Simulation summary

Formula	Space group	Case	Theory	Result	experiment
B1 Ca2 Cl1 N2	R-3m	-	DFT-HSE06	theoretical band gap 4.25 eV	B1 Ca2 Cl1 N2 (Pnma): band gap 3.99 eV (powder, diffuse reflectance)
TlYMo2O8	P-3m1	-	DFT-r2SCAN	electron mass (in the ab plane) 1.2 m_e; electron mass (along c) 40 m_e	-
Au1 Ba4 Pt1	P4/mmm	-	DFT-r2SCAN	reflectance (450 nm) 14 %; reflectance (550 nm) 45 %; reflectance (633 nm) 61 %; reflectance (650 nm) 63 %	-
Sc1 Sn1 Ta1	P4/nmm	119Sn Mössbauer spectrum	DFT-r2SCAN	isomer shift against CaSnO3 or SnO2 (Sn) 1.66 mm/s; quadrupole splitting (Sn) 0.31 mm/s; field gradient Vzz (Sn) -3.78 ×10²¹ V/m²; field gradient's asymmetry (Sn) 0.00	-
Ag1 Ir3 O9	P21/m	-	DFT-r2SCAN	plasma frequency 1.75 eV; rms Fermi velocity 1.52 ×10⁵ m/s; resistivity times mean free path 27.3 ×10⁻¹⁶ Ω m²; lowest plasma frequency 1.04 eV; highest plasma frequency 2.04 eV; resistivity times mean free path along best axis 20.9 ×10⁻¹⁶ Ω m²	-
AgCrS2	P63/mmc	-	DFT-r2SCAN	shear modulus 21.7 GPa; Young's modulus 59.6 GPa; Poisson ratio 0.37; density 4.75 g/cm³; hydrostatic bulk modulus 70.7 GPa; universal anisotropy index 10	-
CdCl2·2H2O	C2/m	-	DFT-r2SCAN	r2SCAN gap without the coupling 4.43 eV	-
Ca2 Co1 O4	Immm	-	r2SCAN+U	width of hyperbolic range 0.99 eV; mean interband ε2 from 800 to 2500 nm 4.2	-
In1 Mg1 Te2	R-3m	-	r2SCAN+rVV10	field gradient Vzz (Mg) 0.00 ×10²¹ V/m²; field gradient Vzz (In) -0.20 ×10²¹ V/m²; field gradient's asymmetry (In) 0.00; quadrupole coupling size (In) 3.70 MHz; highest NQR line (In) 0.617 MHz; field gradient Vzz (Te) 6.33 ×10²¹ V/m²	-
Ca1 Fe5 P3	Cmcm	-	DFT-r2SCAN	mean Bader basin volume (Ca) 13.2 Å³; mean Bader basin volume (Fe) 11.4 Å³; mean Bader basin volume (P) 18.4 Å³	-
Co1 K1 Se3 V1	P21/m	-	DFT-r2SCAN	hole mass (along b) 1.5 m_e; hole mass (at 10° from a) 23 m_e	-
Gd1 H8 Mg2 Mn1	P-3m1	-	DFT-r2SCAN	hole mass (in the ab plane) 5.4 m_e; hole mass (along c) 1.1 m_e	-